DFT (PBEsol) gives GdPdSn in P-62m a crystal density of 9.865 g/cm^3, an average distance from each atom to its closest neighbor of 2.862 angstrom, a lattice constant a of 7.459 angstrom, a unit-cell edge length c of 4.008 angstrom and an average Sn-site bond length (12 nearest neighbors) of 3.129 angstrom. AM05 gives RbLiWO$_4$ in P6$_3$ a formation energy from the elements of -2.26 eV atom⁻¹. DFT (PBEsol) predicts that wurtzite-derived Mg$_2$PN$_3$ (+1.2% uniaxial strain along [010]) has a mean atomic volume of 10.8 Å^3/atom. In the lab, unstrained Mg2PN3 (Cmc21) shows a volume of 10.87 Å³/atom (diffraction). LAK gives Ni2Cu4Al9 in P-3m1 (remark: doubtful: it includes the strain energy of another functional's geometry) a formation energy from the elements of -0.31 eV atom⁻¹. HSE06 hybrid DFT predicts that BaPtSi$_3$ in I4mm (-4.5% biaxial strain in the (001) plane) (remark: doubtful: differences from other cells or methods may come from unequal k-meshes, smearings or other settings; without LO-TO splitting) has a highest phonon wavenumber at q = 0 (without LO–TO splitting) of 380 cm⁻¹. mBJ gives Pb$_2$Lu$_2$O$_5$ in P4/mmm a calculated minimum direct band gap of 1.269 eV. PBEsol+SOC predicts that CrPt$_4$Zn in P4/mmm (remark: not the ground state) has a net spin moment of 0.06 μ_B/atom. HSE12 predicts that Zn$_3$Cd$_5$Se$_4$Te$_4$ in Cm has a calculated band gap of 1.35 eV. r2SCAN meta-GGA gives In$_3$Se$_3$S in R-3m an elastic tensor component C$_{33}$ of 89.28 GPa, an elastic tensor component C$_{44}$ of 8.64 GPa, a Poisson's ratio (Voigt–Reuss–Hill average) of 0.405, a longitudinal sound velocity v$_l$ (polycrystalline) of 3.584 km/s, a shear sound speed (polycrystalline) of 1.432 km/s and a θ$_D$ from elastic constants of 161.5 K. LDA+U predicts that C$_4$H$_{16}$Cl$_4$FeN$_2$ in P2$_1$/c has a largest on-site spin moment of 3.615 Bohr magnetons. DFT-LDA gives BiWN$_3$ in R3c (remark: doubtful: it includes the strain energy of another functional's geometry) a formation energy from the elements of -0.20 eV atom⁻¹. DFT-LDA gives NbAu2Co in P4/mmm a density of states N(E) averaged over approximately E$_F$ ± 0.2 eV of 1.543 states/eV per atom, an average Fermi velocity of 1.893 10⁵ m/s, a DOS spin polarization near E$_F$ of 24.64 % and a largest on-site spin moment of 0.863 Bohr magnetons. TASK gives C$_{26}$H$_{12}$S$_8$ in P-1 a calculated minimum direct band gap of 1.812 eV. HSE06 hybrid DFT gives Cd2Zn3Se5 in I-4m2 (+2.4% biaxial strain in the (001) plane) a calculated band gap of 1.79 eV. PET-OMat-S (machine-learned potential) gives Zr$_2$HgAl in Cmmm a formation energy from the elements of -0.29 eV atom⁻¹. N12 gives CaScSn$_6$ in P4/mmm a mean atomic volume of 24.4 Å^3/atom.